Calculated properties

Calculations on GaAl3AsSb3 (#156) with optB88-vdW yield a mean atomic volume of 29 Å^3/atom. With r2SCAN+SOC, we obtain for AgLi2LaP2 (silver lithium lanthanum phosphide) (#164) (uniaxial [0001] strain of -1.5%) a mean atomic volume of 18 Å^3/atom. With PET-MAD-S 1.6+D3(BJ) (machine-learned potential), we obtain for 3R-molybdenum diselenide (uniaxial [1-100] strain of +1.5%) a mean atomic volume of 21 Å^3/atom. With DFT-r2SCAN, we obtain for Hf2ZrTi3N6 (C2/m) (at 9 GPa) a mean atomic volume of 10 Å^3/atom. With optB88-vdW, we obtain for ordered AlAs0.5Sb0.5 (#21) a mean atomic volume of 27 Å^3/atom. Calculations on ordered Mg0.5Hg0.5S (#115) with DFT (LDA) yield a mean atomic volume of 23 Å^3/atom. Calculations on ScInS2 (R3m) (-1.2% biaxial strain in the (0001) plane) with DFT-PBEsol yield a mean atomic volume of 21 Å^3/atom. With DFT-PBEsol, we obtain for YZnAs (P-6m2) a mean atomic volume of 19 Å^3/atom. Calculations on InGa3Al2As6 (indium gallium aluminum arsenide) (#156) with PET-OMat-S (machine-learned potential) yield a mean atomic volume of 25 Å^3/atom. Calculations on Be2Si2BiSb3 (C2) with DFT-PBEsol yield a mean atomic volume of 25 Å^3/atom. With DFT-PBEsol, we obtain for Ca4Ru3IrGa2Si2 (#42) a mean atomic volume of 20 Å^3/atom. With rev-vdW-DF2, we obtain for the Pt-Cd-Cu compound Pt2CdCu (#99) a mean atomic volume of 16 Å^3/atom. Calculations on the Nb-Pd compound NbPd2 (#71) (P = 2 GPa) with DFT-PBEsol yield a mean atomic volume of 15 Å^3/atom. Calculations on W2Pt3 (I4/mmm) with DFT-r2SCAN yield a mean atomic volume of 15 Å^3/atom. Calculations on PbGe7 (lead germanide) (#121) with GFN1-xTB (tight binding) yield a mean atomic volume of 26 Å^3/atom. With DFT-HSE06, we obtain for cesium hydrosulfide (#11) a mean atomic volume of 32 Å^3/atom. With DFT-r2SCAN, we obtain for ordered LaAs0.5Sb0.5 (#166) a mean atomic volume of 32 Å^3/atom. Calculations on the Sc-Pd-Ag compound ScPdAg (#42) with r2SCAN+SOC yield a mean atomic volume of 18 Å^3/atom. Calculations on lithium hydride (#160) with r2SCAN+D4 yield a mean atomic volume of 8 Å^3/atom. Experimentally, LiH (Fm-3m) has a volume of 8.45 Å³/atom (diffraction). Calculations on MoW2N6 (molybdenum tungsten nitride) (#21) with optB88-vdW yield a mean atomic volume of 21 Å^3/atom. With PET-MAD-S 1.6 (machine-learned potential), we obtain for Sr4Te2BrCl3 (#8) a mean atomic volume of 33 Å^3/atom. Calculations on VGaO2 (vanadium gallium oxide) (#166) with MACE-MPA-0 (machine-learned potential) (remark: doubtful: it relaxed to a cell whose proportions differ from the given one's by over 8%) yield a mean atomic volume of 13 Å^3/atom. With HSE12s, we obtain for Ir3Co (Pm-3m) (remark: doubtful: a missing or small moment may come from starting with too little spin, or none) a mean atomic volume of 13 Å^3/atom. With AM05, we obtain for the Cs-K-In-Pb compound CsKIn2Pb2 (#99) a mean atomic volume of 38 Å^3/atom.